Computed values

DFT-PBEsol run on ZnInGa in P4/nmm finished: volume = 19.3 Å³/atom
DFT-PBEsol run on Mg₃HfAu₄ in P4/mmm, no. 123 finished: volume = 17.7 Å³/atom
SevenNet-l3i5 (machine-learned potential) run on Pb₃CdSeTe₃ in Cm, no. 8 finished: volume = 32.3 Å³/atom
DFT-PBEsol run on NiCu₂Sn₂Sb₂ in Cm, no. 8 finished: volume = 19.6 Å³/atom
DFT-PBEsol run on beta-BeO finished: volume = 7.2 Å³/atom; vs measured: volume 6.97 Å³/atom (diffraction)
DFT-PBEsol run on Rh3Ga2S2 in R-3m finished: volume = 15.6 Å³/atom
DFT-HSE06 run on K₂CaSn₂S₄ in C2/m, no. 12 finished: volume = 31.6 Å³/atom
DFT-PBEsol run on CoAg₃Ti₃Al in C222, no. 21 finished: volume = 15.4 Å³/atom